formula & symmetry & case & functional & remark & result & measured \\
\hline
SnPt2S2Se4 & #8 & - & TASK & - & calculated min. direct gap 1.544 eV & - \\
ordered In0.5Al0.5Te & #8 & - & HSE06 & - & calculated min. direct gap 0.995 eV & - \\
ordered Sr0.75Ca0.25S & #123 & - & HSE06 & - & calculated min. direct gap 3.373 eV & - \\
C10H10O4Te2 & P-1 & at 1 GPa & GW (G₀W₀@r²SCAN) & - & calculated min. direct gap 4.904 eV & - \\
Cu2CdGeS2Te2 & #40 & - & HSE06 & doubtful & calculated min. direct gap 0.373 eV & - \\
zinc dioxide & #205 & uniaxial strain ∥ [110]: +1% & DD-PBE0 & - & calculated min. direct gap 5.071 eV; median optical excitation energy 12.56 eV & - \\
Rb2SBr4 & #139 & +3% [100]/[001] shear strain & HSE06 & - & calculated min. direct gap 3.180 eV; strain energy E_s 0.559 meV per atom; shear stress τ 0.150 GPa & - \\
brannerite-type zinc metavanadate & - & uniaxial strain ∥ [001]: -2% & HSE12 & - & calculated min. direct gap 4.067 eV & unstrained ZnV2O6 (C2/m): smallest direct gap = 2.6 eV (powder, diffuse reflectance) \\
SrCaZnP2 & #36 & - & PBEsol+D3(BJ) & - & calculated min. direct gap 1.044 eV & - \\
ordered AlP0.25As0.75 & #38 & - & B3PW91 & - & calculated min. direct gap 2.685 eV & - \\
low-cristobalite aluminium orthophosphate & #20 & - & TPSS & - & calculated min. direct gap 6.089 eV & - \\
Ag2TiCl6 & #148 & lattice parameters set to Ag2ZrCl6 values & evGW@r²SCAN & - & calculated min. direct gap 4.542 eV & - \\